Simulation summary

L12 Pt3Sn (Pm-3m), at 6 GPa
functional: MS2
volume: 15.6 Å³ per atom
experiment: Pt3Sn (Pm-3m) at ambient pressure: volume = 16.00 Å³/atom (diffraction)

B2 AlNi (Pm3̄m, cubic)
functional: r2SCAN
volume: 11.7 Å³ per atom
experiment: volume = 11.96 Å³/atom (diffraction)